DFT results

PBEsol gives Fr2CuCl5 (P4/mmm) ((001) plane strained biaxially by +0.75%) a volume of 32.8 Å³/atom. PET-MAD-S 1.6 (machine-learned potential) gives BaCaZn2 (R3m) a bulk modulus of 18 GPa. LDA predicts that CoGaGe (P4/nmm) ((001) plane strained biaxially by +2.4%) has a density of states within about 0.2 eV of the Fermi level of 0.664 states/eV per atom, an energy relative to the unstrained cell of 12.49 meV/atom and a mean in-plane stress, positive in tension of 5.590 GPa. r²SCAN gives Mn3VRh4 (Im-3m) a longitudinal speed of sound in a polycrystal of 5.476 km/s, a transverse speed of sound in a polycrystal of 3.085 km/s and an elastic Debye temperature of 425.1 K. PBEsol predicts that PdSeBr (C2/m) (remark: doubtful: it includes the strain energy of another functional's geometry) has a formation energy of -0.37 eV/atom. r²SCAN predicts that Li2TaBiO6 (R3) has an onset of strong absorption (10 per μm) of 2.680 eV, a reflectance at 589 nm of 20.17 %, a refractive index at 589 nm of 2.631, an extinction coefficient at 589 nm of 0.003, a refractive index at 193 nm of 1.824 and an extinction coefficient at 193 nm of 1.456. r²SCAN predicts that Co2Ga2Ge (P-3m1) ((0001) plane strained biaxially by -1%) has a density of states within about 0.2 eV of the Fermi level of 0.607 states/eV per atom, an energy relative to the unstrained cell of 2.864 meV/atom and a mean in-plane stress, positive in tension of -3.471 GPa. r²SCAN predicts that Zr4GeCdC2 (P-6m2) has a lattice constant a of 3.342 Å, a lattice constant c of 14.47 Å, a density of 6.812 g/cm³ and a mean distance to the nearest neighbour of 2.488 Å. PBEsol gives Ag2HgZrS2Te2 (C2) a volume of 27.8 Å³/atom. SCAN+rVV10 predicts that FeCo3Pd (Imm2) has a magnetic moment of 1.74 μB/atom. LAK predicts that half-Heusler MgCuSb (F-43m) ((001) plane strained biaxially by +1.5%) has a volume of 20.8 Å³/atom. When unstrained MgCuSb (F-43m) is measured, the volume is 19.55 Å³/atom (diffraction). GFN1-xTB (tight binding) predicts that TiSSe (I212121) (+2% uniaxial strain along [010], other dimensions held) (remark: doubtful: it relaxed to a cell whose proportions differ from the given one's by over 8%) has a hole mass (harmonic mean over directions) of 3.212 m_e, an energy relative to the unstrained cell of 0.493 meV/atom and a uniaxial stress, positive in tension of 0.316 GPa. r²SCAN gives PdNi3GeSi3 (R3) a lattice constant a of 6.458 Å, a lattice constant c of 8.205 Å, a density of 7.385 g/cm³ and a mean distance to the nearest neighbour of 2.383 Å. r2SCAN+SOC predicts that Au3AgIn3Sn2 (C2221) (remark: doubtful: it includes the strain energy of another functional's geometry) has a formation energy of -0.19 eV/atom. r²SCAN gives TiBr2Cl (Ama2) (remark: doubtful: it includes the strain energy of another functional's geometry) a formation energy of -1.68 eV/atom. r2SCAN+D3(BJ) gives Cu4CdHgCl8 (Amm2) (constrained to the Cu4CdHgBr8 lattice) a hole mass (harmonic mean over directions) of 1.543 m_e. HSE06 gives CsCl-type FeSi ((111) plane strained biaxially by +1.5%) a calculated band gap of 0.00 eV. When unstrained FeSi (cubic B20, P213) is measured, the band gap is 0.07 eV (single crystal, infrared reflectivity). r2SCAN+D3(BJ) predicts that GeBr4 (I-42m) has a hole mass (harmonic mean over directions) of 1.669 m_e. HSE06 gives CaFeSb2O6 (R3) (remark: doubtful: the run may have ended in a false, metastable or unconverged electronic or spin state) a calculated band gap of 0.00 eV. PET-OMAD-S (machine-learned potential) gives BeZnGe2N4 (Aem2) a volume of 10.3 Å³/atom. HSE06 gives Ca4GaTaO8 (Cmmm) a calculated band gap of 5.17 eV. PBEsol gives FeSb2O6 (P-31m) a transverse speed of sound in a polycrystal of 3.106 km/s and an elastic Debye temperature of 456.6 K. PBEsol0 predicts that Hf4SnS9Se (P3m1) (P = 6 GPa) has a calculated smallest direct gap of 2.821 eV. optB88-vdW gives Nb2Se3 (P2_1/m) ((100) plane strained biaxially by +3.6%) a density of states within about 0.2 eV of the Fermi level of 0.547 states/eV per atom.